At the r²SCAN+rVV10 level, a neutral interstitial O atom in KSb2 (Fd-3m, no. 227) (supercell of 24 atoms) (remark: doubtful: the k-mesh, or the interpolation on it, may be too coarse) shows a density of states within about 0.4 eV of the Fermi level of 0.257 states/eV per atom. At the r²SCAN+rVV10 level, EuB6 (Pm-3m, no. 221) shows a net magnetic moment of 1.0 μB per atom. In experiments on it, the net moment is 1 μB/atom.